DFT results

| Compound | Space group | Case | observed | Functional | Remark | Result |
|---|---|---|---|---|---|---|
| TiSi2C3 | I-4m2 | under uniaxial strain of +1.5% in the [001] direction | - | r2SCAN0 | - | calculated band gap Eg 2.5 eV |
| Pt2Ni2CuRu3 | Fmmm | - | - | HSE06 | - | calculated band gap Eg 0.0 eV |
| TaTiZn4 | Pmmm | - | - | PBEsol | - | K0 141 GPa |
| perovskite MgGeO3 | Pnma | - | MgGeO3 (R-3): highest zone-centre phonon 722 cm⁻¹ (powder, Raman and infrared spectroscopy) | PBEsol | without LO-TO splitting | ω_max(Γ) 738 cm-1 |
| Sc3CoAl3Ge2 | P-62m | +0.5% biaxial strain parallel to (10-10) | - | PBEsol | - | calculated band gap Eg 0.0 eV |
| ordered K0.5Na0.5LiS | P4mm | - | - | WC | - | E_f -1.2 eV/atom |
| HfLiZn | P-6m2 | - | - | PET-OMat-S (machine-learned potential) | - | K0 67 GPa |
| ordered Sn0.25Ge0.75 | P3m1 | - | - | LDA | - | density of states within about 0.2 eV of the Fermi energy 0.099 states/eV per atom |